MgK$_{6}$Te$_{4}$ [P6$_{3}$mc] / r2SCAN+rVV10 / cell volume per atom: 39.4 Å3/atom
CuDy2Ge4O12 [P-1, No. 2] / r2SCAN meta-GGA / cell volume per atom: 13.2 Å3/atom; vs lab value: volume 13.24 Å³/atom (diffraction)
Ga$_{2}$BaTe$_{4}$ [I422] / r2SCAN+rVV10 / cell volume per atom: 34.8 Å3/atom
Mn4Al5 [P-3m1], no spin / r2SCAN meta-GGA / cell volume per atom: 12.4 Å3/atom
Ba$_{4}$Si$_{3}$Br$_{2}$ [P2$_{1}$/m] / r2SCAN+rVV10 / cell volume per atom: 33.8 Å3/atom; vs lab value: Ba4Si3Br2 (P21/c): volume 31.82 Å³/atom (diffraction)
RuMo [Cmmm] / r2SCAN meta-GGA / cell volume per atom: 14.6 Å3/atom
Al2VO5 [C2/c] / r2SCAN+U / cell volume per atom: 11.1 Å3/atom
MnCo3Ge2 [P-3m1] / r2SCAN meta-GGA / cell volume per atom: 11.7 Å3/atom